formula	symmetry	functional	result	experiment
IrAg3Br8	#166	r2SCAN+rVV10	colour CIELAB (L*) 40; colour CIELAB (a*) -2; colour CIELAB (b*) -3; colour CIELAB (C*) 4	-
AlAu14Ag	#123	r2SCAN meta-GGA	interband ε2 (3 eV) 9.2; interband ε2 (5 eV) 4.5	-
CoCdBi2O6	#1	r2SCAN+U shifted to the HSE06 gap	theoretical onset above band gap 0.21 eV; onset of direct absorption at 10 per μm 2.11 eV; direct absorption at 589 nm 9.0 per μm; efficiency of an ideal solar cell 0.5 μm thick by direct absorption 20.1 %	-
Sm2O2CN2	#164	r2SCAN shifted to the HSE06 gap	refractive index at long wavelengths 1.96; electronic permittivity 3.85; refractive index at 589 nm 2.00; birefringence at long wavelengths 0.306; birefringence at 589 nm 0.335; Abbe number 36	-
AlGa3N4	#215	HSE06 hybrid DFT	theoretical least direct gap 3.63 eV; theoretical band gap with spin-orbit coupling 3.62 eV	Al0.25Ga0.75N (alloy): optical gap = 4.2 eV (film, nanostructure, 10 K, approximate absorption edge, waveguide layer in GaN quantum dot heterostructure, photoluminescence excitation); AlGa3N4 (alloy, P63mc): band gap = 3.95 eV (film, 106 nm, 300 K, spectroscopic ellipsometry)
AgPt2Mg2Sc5	#127	r2SCAN meta-GGA	states at the Fermi level 0.59 per eV per atom	-
PdBiTe	#198	r2SCAN+rVV10	unscreened plasma energy of free electrons 3.52 eV; lowest plasmon 17.22 eV; sunlight absorbed by an opaque piece 42 %; daylight through a 10 nm film 19 %; mean interband ε2 from 800 to 2500 nm 35	-
Ga2Pd2ScY	#164	r2SCAN meta-GGA	mean Bader charge (Y) 1.75 e; mean Bader charge (Sc) 1.58 e; mean Bader charge (Pd) -1.35 e; mean Bader charge (Ga) -0.31 e	-
Cu4AuGe	Imma	r2SCAN meta-GGA	electrons per atom (filled shells, Cu 3d) 9.8; band centre from the Fermi level (filled shells, Cu 3d) -3.05 eV; electrons per atom (filled shells, Au 5d) 9.7; band centre from the Fermi level (filled shells, Au 5d) -4.85 eV; electrons per atom (filled shells, Ge 4s) 1.7; band centre from the Fermi level (filled shells, Ge 4s) -8.57 eV	-
IrLi2NaCl6	#146	r2SCAN + spin-orbit coupling	valence spin splitting 22 meV; conduction spin splitting 10 meV	-
NiMgP2O7	#2	r2SCAN+U	elastic constant (C11) 256 GPa; elastic constant (C12) 79.5 GPa; elastic constant (C13) 47.4 GPa; elastic constant (C22) 152 GPa; elastic constant (C23) 25.1 GPa; elastic constant (C33) 121 GPa	-
HfNiGa4	Cmcm	r2SCAN meta-GGA	formation energy -0.3 eV per atom	-